First-principles data

When ZrPtGe (P-62m) is calculated with r2SCAN, the calculated density is 11.54 g/cc, the decomposition energy ΔE_d (compound minus competing phases) is 112 meV atom⁻¹, the cohesive energy E_c is 6.08 eV/atom and the DOS at E_F is 0.38 per eV per atom.
We ran r2SCAN on NaLi12Cu5Sn6 (P3m1) and found that its G is 29 GPa and its Young's modulus of elasticity is 72 GPa.
We ran r2SCAN on rhombohedral TiMo3C4 (No. 160) and found that its G is 233 GPa and its Young's modulus of elasticity is 567 GPa.
When alpha-sodium aluminate is calculated with r2SCAN, the G is 109 GPa and the Young's modulus of elasticity is 266 GPa.
When monoclinic Bi2In4S9 (No. 11) is calculated with r²SCAN+rVV10, the calculated E_g (direct) is 2.07 eV.
We ran HSE06 on Al2(NH)(NH2)N (P21) and found that its calculated E_g (direct) is 4.88 eV.
We ran r2SCAN on the (011) surface of Gd12YCu3O24 (P-1) (remark: may be polar) and found that its surface formation energy is 1.07 J/m².
We ran r2SCAN on tetragonal TiTa2W5Hg (No. 129) and found that its G is 93 GPa and its Young's modulus of elasticity is 241 GPa.
When cubic Pd3TeO6 (No. 206) is calculated with r2SCAN, the magnetization M is 0.00 μ_B/atom.
We ran r2SCAN on hexagonal Nb3W2Si3C (No. 193) and found that its calculated density is 9.76 g/cc, its decomposition energy ΔE_d (compound minus competing phases) is -10 meV atom⁻¹, its cohesive energy E_c is 6.84 eV/atom and its DOS at E_F is 0.54 per eV per atom.
We ran HSE06 on monoclinic RaSi5PN9 (No. 8) and found that its calculated E_g (direct) is 5.57 eV and its bandgap calculated with spin–orbit coupling (SOC) is 5.32 eV.
We ran r2SCAN on perovskite bismuth indate (No. 33) and found that its cell volume per atom is 14.2 A^3/atom. Measurements on it find a volume of 13.99 Å³/atom (diffraction).
We ran HSE06 on ScInTe2 (R-3m) and found that its calculated band gap E_g is 0.00 eV.
We ran r2SCAN on Cr2(CN2)3 (R-3c) and found that its maximum local magnetic moment is 2.48 μ_B, its μ_0M is 0.57 T and its min(E_non-FM) − E_FM is 22 meV per magnetic atom.
We ran HSE06 with spin-orbit coupling on anti-K2NiF4-type Ca4Bi2O and found that its calculated band gap E_g is 0.86 eV.
We ran HSE06 on triclinic Bi4Nb10TcTeO36 (No. 1) and found that its calculated band gap E_g is 2.74 eV.
We ran r2SCAN on hexagonal Sc2NCl (No. 194) and found that its calculated band gap E_g is 0.00 eV.
When the (001) monoclinic NbCuAu7In surface (No. 8) is calculated with r2SCAN, the surface formation energy is 0.91 J/m².
We ran r2SCAN on monoclinic Ni11Pt20Cu4Au4Zn3 (No. 12) (remark: the magnetic order is undecided) and found that its magnetization M is 0.38 μ_B/atom.
We ran HSE06 on hexagonal Ca3SiO (No. 194) and found that its calculated band gap E_g is 1.22 eV. In experiments on Ca3SiO (Pnma), the band gap is 0.87 eV (powder, diffuse reflectance).
We ran r2SCAN on the (111) surface of Sr2Pa2O7 (Fd-3m) (remark: may be polar) and found that its surface formation energy is 1.03 J/m².
We ran r2SCAN on scheelite-type sodium bismuth tungstate (No. 82) and found that its B_0 is 80 GPa.
We ran r²SCAN+rVV10 on tetragonal Ta3Se (No. 129) and found that its G is 54 GPa and its Young's modulus of elasticity is 136 GPa.
When trigonal Sn4Se9 (No. 164) is calculated with r²SCAN+rVV10 (remark: the magnetic order is undecided), the magnetization M is 0.00 μ_B/atom.